Computed values

Mg2PbSe2Te (Cmc2_1) was studied in PBEsol, where its hole conductivity effective mass (directional harmonic mean) equals 1.154 m_0, its VRH shear modulus G equals 7.74 GPa, its polycrystalline Young's modulus (Hill) equals 21.69 GPa, its Hill-averaged Poisson ratio equals 0.401, its polycrystalline longitudinal sound velocity equals 3.125 km s⁻¹ and its polycrystalline shear wave velocity equals 1.268 km s⁻¹.
Within MS-B86bl, a neutral H interstitial (H_{i}) in Mg2ScPd3 (P4/mmm) (supercell of 24 atoms) is found to have an electronic density of states near the Fermi level (within about 0.4 eV) of 0.418 states/eV per atom.
Sb substituting for Al in FeAl (Pm-3m) (1 in 16) was studied in PBEsol, where its a-axis length equals 2.858 Å, its mean dopant–neighbour distance over the 8 closest atoms equals 2.503 Å and its ΔV_atom/V_atom equals 1.385 %.
Within MACE-MPA-0 (machine-learned potential), PdNi5Te8 (F-43m) is found to have an E_f of -0.26 eV/atom.
Within GAM, Ba2GeTe4 (P21/m) is found to have an average volume per atom of 42.0 Å³ per atom.
A slab model of the (110) surface of BaSr2Zn (~8 Å thick, indexed on the ordered crystal's axes) was studied in r2SCAN, where its calculated bandgap energy equals 0.00 eV.
Within PBEsol, As substituting for S (site 1 of 4) in Li2CoGeS4 (Pc) (1 in 16) is found to have a substitution energy of 1.95 eV.
Within PBEsol, NaSr2O6At (Fm-3m) (remark: doubtful) is found to have an orientationally averaged electronic relative permittivity εr,∞ of 3.795 and a directionally averaged long-wavelength refractive index of 1.948.
Cu3P2O8 (R3) was studied in PBE0 (remark: not the ground state), where its calculated energy separation between the highest filled and lowest empty states equals 4.158 eV and its maximum atom-resolved spin moment equals 0.780 μ_B. When Cu3P2O8 (P-1) is measured, the ordered moment is 0.68 μB (for Cu).
A Hg atom occupying a Bi lattice site (Hg_{Bi}) in GeBi2Te4 (R-3m) (12.5% Hg doping) was studied in HSE06, where its calculated maximum bandgap in the neighbourhood of the Fermi energy equals 1.076 eV and its calculated energy separation between the highest filled and lowest empty states equals 0.000 eV. As measured, undoped GeBi2Te4 (R-3m) has a band gap of 0.23 eV.
Within HISS, Y5NiAu4(101) (P4/mmm) (slab thickness = 13.8 Å) (remark: doubtful: it includes the strain energy of another functional's geometry) is found to have a specific surface energy of 1.20 J/m^2.
CaMgIn(100) (P4/nmm) (slab thickness = 4.4 Å) was studied in r2SCAN+SOC, where its electronic density of states near the Fermi level (within about 0.2 eV) equals 0.703 states/eV per atom.